Calculated properties

compound	symmetry	theory	remark	result	measured
ZnMnSe2	R3m	r2SCAN	-	computed smallest direct gap 1.77 eV	-
Y4CrOS6	Pmn21	HSE06	-	computed smallest direct gap 2.17 eV	-
Li$_{3}$PaPu$_{3}$S$_{8}$	R-3m	HSE06	-	computed smallest direct gap 1.18 eV	-
indium monosulfide	I4/mmm	GW (G₀W₀@r²SCAN)	-	computed smallest direct gap 1.66 eV; quasiparticle residue at the top of the valence band 0.78; QP renormalization factor Z$_{CBM}$ 0.78; computed E$_{g}$^SOC 0.71 eV; computed min. direct gap (incl. SOC) 1.66 eV	InS (Pnnm): smallest direct gap = 2.45 eV (single crystal, 290 K, electroreflectance); InS (β, orthorhombic, Pnnm): band gap = 2.07 eV (indirect)
CdCsPrSe$_{3}$	Cmcm	HSE06	4f levels left out	computed smallest direct gap 2.95 eV	-
F$_{6}$KPdRh	Imma	HSE06	-	computed smallest direct gap 3.19 eV	-
CaCuSSe$_{2}$Tb	Cmcm	HSE06	4f levels left out	computed smallest direct gap 2.23 eV	-
C$_{11}$H$_{9}$NO$_{2}$	P-1	r²SCAN+rVV10	-	computed smallest direct gap 1.96 eV	-
SnTcBr6	C2/m	r²SCAN+rVV10	-	computed smallest direct gap 0.87 eV; computed E$_{g}$^SOC 0.81 eV	-
PbVOF5	Pbcm	HSE06	-	computed smallest direct gap 3.65 eV; computed E$_{g}$^SOC 3.63 eV; computed min. direct gap (incl. SOC) 3.63 eV	-
Br$_{8}$CaKPu$_{2}$	P2/m	HSE06	-	computed smallest direct gap 0.13 eV	-
cesium strontium fluoride	R-3c	HSE06	-	computed smallest direct gap 8.50 eV; computed E$_{g}$^SOC 8.45 eV	-
GeS2	Ibam	HSE06	-	computed smallest direct gap 3.13 eV; computed E$_{g}$^SOC 3.03 eV	GeS2 (phase not stated): band gap = 3.4 eV
F$_{6}$InNa$_{2}$Rb	R3	r2SCAN	-	computed smallest direct gap 5.99 eV	-
C$_{12}$H$_{12}$N$_{2}$Te$_{2}$	P-1	HSE06	-	computed smallest direct gap 2.14 eV; computed E$_{g}$^SOC 2.12 eV; computed min. direct gap (incl. SOC) 2.12 eV	-
Cs2SiIBr5	I4mm	r²SCAN+rVV10	-	computed smallest direct gap 1.42 eV; computed E$_{g}$^SOC 1.22 eV	-
F$_{2}$MnSr$_{2}$Te$_{2}$	P-4m2	r2SCAN	-	computed smallest direct gap 2.21 eV; computed E$_{g}$^SOC 1.92 eV	-
Tl2Sr3Br8	C2/m	HSE06	-	computed smallest direct gap 5.03 eV; computed E$_{g}$^SOC 4.53 eV; computed min. direct gap (incl. SOC) 4.69 eV	-
B$_{4}$O$_{8}$Pu	C2/c	r2SCAN	-	computed smallest direct gap 1.44 eV; computed E$_{g}$^SOC 1.41 eV	-
CrIr$_{2}$Na$_{2}$S$_{6}$	C2/m	HSE06	-	computed smallest direct gap 0.32 eV	-
SrSnN2	I-42d	HSE06	-	computed smallest direct gap 2.18 eV; computed E$_{g}$^SOC 2.18 eV; computed min. direct gap (incl. SOC) 2.18 eV	-
K4IBr3	Pm-3m	r²SCAN+rVV10	-	computed smallest direct gap 4.84 eV; computed E$_{g}$^SOC 4.59 eV	-
chlorine monofluoride	P2$_{1}$/c	HSE06	-	computed smallest direct gap 3.81 eV; computed E$_{g}$^SOC 3.80 eV	-
CH$_{6}$MnN$_{10}$	P2$_{1}$/c	HSE06	-	computed smallest direct gap 4.07 eV	-
K$_{2}$Se$_{4}$SnZn	I-42m	HSE06	-	computed smallest direct gap 2.85 eV; computed E$_{g}$^SOC 2.64 eV; computed min. direct gap (incl. SOC) 2.71 eV	-
CdMn3I8	R-3m	HSE06	-	computed smallest direct gap 2.68 eV; computed E$_{g}$^SOC 2.39 eV	-
Mn$_{2}$PaTe$_{6}$Tl$_{3}$	C2/m	HSE06	-	computed smallest direct gap 1.40 eV; computed E$_{g}$^SOC 1.06 eV	-
TiVO3	R3c	HSE06	-	computed smallest direct gap 1.67 eV	-
B$_{2}$Ba$_{2}$Fe$_{2}$MgO$_{18}$P$_{4}$	P1	HSE06	-	computed smallest direct gap 4.30 eV	-
BiGaSe$_{3}$	P2$_{1}$/m	HSE06	-	computed smallest direct gap 1.24 eV; computed E$_{g}$^SOC 0.69 eV; computed min. direct gap (incl. SOC) 0.93 eV	-
Co$_{2}$O$_{6}$Te	P4$_{2}$/mnm	HSE06	-	computed smallest direct gap 2.95 eV; computed E$_{g}$^SOC 2.93 eV	-
sodium pyrosulfate	P-1	HSE06	-	computed smallest direct gap 7.50 eV; computed E$_{g}$^SOC 7.39 eV	-